Computed values

When Si6O11S2 (C2) is calculated with HSEsol, the calculated band gap is 3.36 eV. When the (001) surface of tetragonal perovskite O3PbV is calculated with r²SCAN (remark: may be polar), the surface energy per unit area is 0.66 J m⁻². We ran r²SCAN on the (10-11) surface of AlCMo2 MAX phase and found that its surface energy per unit area is 2.16 J m⁻². We ran PBEsol on the (120) surface of tetragonal Al10Fe4Ni5 (No. 87) (without spin polarization) and found that its E_vac − EF is 4.85 eV. When HfGe2N4 (P-3m1) is calculated with r²SCAN, the incompressibility is 100 GPa. We ran r²SCAN on CaO2 (C2) (no spin) and found that its calculated minimum vertical gap between the valence and conduction bands is 3.61 eV. When orthorhombic O7Pr2Sc2Sr (No. 36) is calculated with r²SCAN+rVV10, the conduction-band density of states effective mass is 1.16 mₑ, the valence-band DOS effective mass is 2.64 mₑ, the closest approach in energy of the next band to the lowest conduction band in the vicinity of the CBM is 0.08 eV, the m*e along the lightest axis is 0.60 mₑ, the heaviest principal electron mass is 5.50 mₑ and the energy separation between the CBM and the opposite-spin conduction band edge is 0.00 eV. When the (100) surface of orthorhombic CuInPt2Sn2Zr3 (No. 44) is calculated with r²SCAN, the surface energy per unit area is 1.89 J m⁻². We ran HSE06 on monoclinic O36Sr11Tl2Zn23 (No. 6) and found that its average volume per atom is 12.6 Å³/atom. In experiments on Cu2SiTe3 (cubic or tetragonal), the density is 5.47 g/cm³ (300 K). We ran HSE06 on monoclinic Cu2SiTe3 (No. 9) and found that its calculated minimum vertical gap between the valence and conduction bands is 0.82 eV, its calculated Eg^SOC is 0.65 eV, its mass per unit volume is 5.66 g/cm^3 and its formation energy with respect to competing phases is -5 meV per atom. We ran RPBE on the (001) surface of Th4Fe4AlSi3 (P4mm) (remark: on the first side of (001), next to Th) and found that its dissociative adsorption barrier of gas-phase N2 (RPBE) is 0.33 eV. Experimentally, Sb2O3 (Pccn) has a volume of 16.50 Å³/atom (diffraction). When orthorhombic Sb2O3 (antimony(III) oxide) (No. 56) is calculated with r²SCANh, the average volume per atom is 17.1 Å³/atom. When the (110) surface of cubic CTi3Zn3 (No. 227) is calculated with RPBE, the Cl adsorption energy (RPBE) is -2.46 eV, the OH adsorption energy (RPBE) is -2.01 eV and the RPBE-calculated ΔE_ads(Cl) − ΔE_ads(OH) is -0.45 eV. When the (110) surface of monoclinic Ag2O4SiZn (No. 7) is calculated with r²SCAN, the surface energy per unit area is 0.69 J m⁻². When the (001) surface of orthorhombic K2O3W (No. 71) is calculated with r²SCAN+rVV10, the surface energy per unit area is 0.30 J m⁻². We ran r²SCAN+rVV10 on the (0001) surface of hexagonal Na3As (sodium arsenide) (No. 194) and found that its surface energy per unit area is 0.41 J m⁻². We ran r²SCAN on tetragonal ordered Mg0.75Zn0.25CoSn0.25Ge0.75 (No. 129) and found that its average volume per atom is 15.5 Å³/atom. We ran r²SCAN+rVV10 on trigonal AsTe2Zn3 (No. 164) and found that its shear modulus G is 15 GPa and its E is 40 GPa. We ran r²SCAN on the (211) surface of cubic Al12AsIO24Sr8 (No. 215) and found that its surface energy per unit area is 1.25 J m⁻². When orthorhombic O4PtSr2 (No. 61) is calculated with r²SCAN, the shear modulus G is 46 GPa and the E is 123 GPa. When BaCa2Zn3Te2O12 (I41/acd) is calculated with r²SCAN, the incompressibility is 117 GPa. When monoclinic Al4CaCoLaNi (No. 11) is calculated with PBEsol, the shear modulus G is 45 GPa and the E is 111 GPa. We ran B3LYP on triclinic As12BeCd7P4Si7Sn (No. 1) and found that its average volume per atom is 24.1 Å³/atom. When orthorhombic Na3VO4 (sodium orthovanadate) (No. 31) is calculated with r²SCAN, the average volume per atom is 14.6 Å³/atom.